Q: What does DFT-r2SCAN give for Cs2Ti2O5 [C2/m, monoclinic] (remark: doubtful)?
A: The m_h* (harmonic average over directions) is 4.484 m_0.

Task: estimate the WC result for Ti3TaCN3 [P4/mmm, tetragonal].
Answer: computed energy gap 0.00 eV

Q: What does BEEF-vdW give for Mg4Ga4PN3 [I4mm, tetragonal]?
A: The formation enthalpy is -0.33 eV atom⁻¹.

Task: estimate the WC result for Cs3TeH [Pm-3m, cubic] (remark: doubtful: it includes the strain energy of another functional's geometry).
Answer: formation enthalpy -0.70 eV atom⁻¹

Task: estimate the DFT-r2SCAN result for Ta2AgCu [P4mm, tetragonal].
Answer: resistivity–mean free path product in the basal plane 6.873 10⁻¹⁶ Ω m² and product of resistivity and electron mean free path along the c direction 16.54 10⁻¹⁶ Ω m²

Task: estimate the PET-MAD-S 1.6 (machine-learned potential) result for Rb2AuBr [Fm-3m].
Answer: formation enthalpy -1.16 eV atom⁻¹

Q: What does DFT-r2SCAN give for LaPdGaSi [R3m, rhombohedral]?
A: The atomic volume is 20.7 Å³ per atom.

Task: estimate the DFT (LDA) result for FeC2N2S2 [C2/m, monoclinic] (remark: not the ground state).
Answer: net magnetic moment μ 0.57 μB per atom

Q: What does HSE06+D3(BJ) give for TaPt2S3Se3 [Cm, monoclinic]?
A: The formation enthalpy is -0.61 eV atom⁻¹.

Task: estimate the PET-OMat-S (machine-learned potential) result for ZrAgGa [F-43m, cubic].
Answer: K_0 99 GPa

Task: estimate the HSE06+D3 result for SiSSe [C2/m, monoclinic].
Answer: shortest Si–neighbor distance in the first coordination shell 2.130 Å and longest Si bond length in the first coordination shell 2.270 Å

Q: What does DFT-r2SCAN give for Cr3MnIn2 [P4mm, tetragonal] (remark: doubtful)?
A: The near-Fermi-level density of states (DOS, window half-width ≈ 0.2 eV) is 0.585 states/eV per atom, the near-E_F spin polarization is -10.44 % and the highest spin magnetic moment among all atomic sites is 3.852 Bohr magnetons.

Task: estimate the DFT-PBEsol result for MoIrPt8 [P4/m, tetragonal].
Answer: atomic volume 14.9 Å³ per atom

Task: estimate the DFT-HSE06 result for Hf4PdAg [Cmmm, orthorhombic].
Answer: atomic volume 20.1 Å³ per atom

Q: What does rMS-RPBEl give for SrW2O6 [C2/m, monoclinic] (remark: doubtful: it includes the strain energy of another functional's geometry)?
A: The formation enthalpy is -2.14 eV atom⁻¹.

Q: What does HLE16 give for K3Ag2AuCl6 [C2/m, monoclinic]?
A: The m_e* is 0.97 m_0.

Q: What does rVV10 give for NbMnTe4 [P2/m] (on the lattice of IrMnTe4)?
A: The near-Fermi-level density of states (DOS, window half-width ≈ 0.2 eV) is 0.578 states/eV per atom, the near-E_F spin polarization is 23.26 % and the highest spin magnetic moment among all atomic sites is 3.385 Bohr magnetons.

Task: estimate the LC-ωPBE result for Na2PbGeSe4 [Cm, monoclinic] (+2.25% (010) biaxial strain, out-of-plane dimension fixed).
Answer: computed energy gap 6.88 eV

Task: estimate the DD-PBE0 result for NaCuSe [Cmcm, orthorhombic] (at a pressure of 4 GPa).
Answer: computed energy gap 2.43 eV

Q: What does DFT-HSE06 give for CsHSe3 [P21, monoclinic]?
A: The formation enthalpy is -0.48 eV atom⁻¹.

Task: estimate the r²SCAN+rVV10 result for HfMo2Se5Te [Cm].
Answer: atomic volume 23.3 Å³ per atom

Q: What does DFT-r2SCAN give for ordered Hf0.5Zr0.5V5 [C2/m, monoclinic] (ε_biax = +1.6% in the (001) plane)?
A: The computed energy gap is 0.00 eV.

Q: What does vdW-DF-C09 give for VInO2 [R-3m, rhombohedral]?
A: The formation enthalpy is -1.95 eV atom⁻¹.

Q: What does MACE-MPA-0 (machine-learned potential) give for ordered Sn1.5Si1.5Pb [Amm2, orthorhombic] (at a pressure of 1 GPa) (remark: without LO-TO splitting)?
A: The highest optical phonon frequency at Γ is 328 cm^-1.

Q: What does SCAN+rVV10 give for Ge2Si3C2 [R3m] (at 4 GPa)?
A: The near-Fermi-level density of states (DOS, window half-width ≈ 0.4 eV) is 0.138 states/eV per atom.

Task: estimate the DFT-r2SCAN result for Si2CGe [Fmm2, orthorhombic] (uniaxial ε_[001] = -2.4%, ε_⊥ = 0).
Answer: computed energy gap 0.00 eV

Q: What does SevenNet-l3i5+D3(BJ) (machine-learned potential) give for AuPS2 [Pm, monoclinic] (remark: doubtful: it relaxed to a cell whose proportions differ from the given one's by over 8%)?
A: The formation enthalpy is -0.21 eV atom⁻¹.

Q: What does MS0 give for PbSnO3 [R-3, rhombohedral] (at a pressure of 3 GPa)?
A: The computed energy gap is 2.89 eV.
Experimentally, PbSnO3 (Fd-3m) at ambient pressure has a band gap of 2.8 eV (powder, UV-vis diffuse reflectance).

Task: estimate the DD-RSH-CAM result for TiSnPtSe6 [Cm].
Answer: computed energy gap 1.00 eV

Task: estimate the PET-OMat-S (machine-learned potential) result for MgAg2SnS4 [P-42m, tetragonal] (ε_biax = -1% in the (001) plane).
Answer: atomic volume 24.2 Å³ per atom

Task: estimate the PET-OMat-S (machine-learned potential) result for SrCa3Ni4C4 [I-42m].
Answer: Hill shear modulus 23.56 GPa, Hill-averaged Young's modulus 65.09 GPa, ω_max(Γ) of the simulation cell 804.6 cm^-1, enthalpy of mixing ΔH_mix from the P42/mmc end members CaNiC and SrNiC 6.444 meV/atom and ν_VRH 0.382

Q: What does DFT-PBEsol give for TiVO3 [R3c] (remark: not the ground state; doubtful)?
A: The formation enthalpy is -2.69 eV atom⁻¹.